Formula  Symmetry  Case  Method  Remark  Highest Γ-point phonon frequency [cm^-1]  lab value
Ca2AgBiTe4  P2/m  -  PET-MAD-S 1.6 (machine-learned potential)  without LO-TO splitting  185  -
BaZrN2  I-42d  -  PET-MAD-S 1.6 (machine-learned potential)  without LO-TO splitting  773  -
Ti2AgAl3  P63/mmc  -  PET-OMat-S (machine-learned potential)  without LO-TO splitting  490  -
TlHF2  P63/mmc  -  Hartree-Fock  without LO-TO splitting  1404  -
MnFe2In3  Cmmm  -  PET-OMat-S (machine-learned potential)  without LO-TO splitting  203  -
Ti2Au2C  R-3m  -  HSE06 hybrid DFT  without LO-TO splitting  676  -
VNi2Al  P4/mmm  (001) in-plane biaxial strain of -2%  DFT (PBEsol)  without LO-TO splitting  338  -
LaIrSiP  P4/nmm  -  HSE06 hybrid DFT  without LO-TO splitting  531  -
C28H24N2O4S4  P-1  under an applied pressure of 1 GPa  PET-MAD-S 1.6+D3(BJ) (machine-learned potential)  without LO-TO splitting  3225  -
Li5AsO5  C2/m  -  MACE-MPA-0 (machine-learned potential)  without LO-TO splitting  654  -
GaYN2  P-3m1  -  MACE-MPA-0+D3(BJ) (machine-learned potential)  without LO-TO splitting  585  -
phenanthrene (C14H10)  -  under an applied pressure of 6 GPa  HSE06+D3(BJ)  doubtful: the cell isn't fully relaxed; without LO-TO splitting  3305  C14H10 (P21) at ambient pressure: highest zone-centre phonon = 3088 cm⁻¹ (295 K, Raman scattering)
ordered Hf0.5Zr0.5Zn6In  I4/mmm  -  MACE-MPA-0 (machine-learned potential)  without LO-TO splitting  176  -
V4Nb4Mo  I4/mmm  -  PET-OMat-S (machine-learned potential)  without LO-TO splitting  233  -
Zr2Pt3Pd3  Pmmm  -  SevenNet-l3i5 (machine-learned potential)  without LO-TO splitting  227  -
Hf2CrMn  Fm-3m  -  SevenNet-l3i5 (machine-learned potential)  without LO-TO splitting  194  -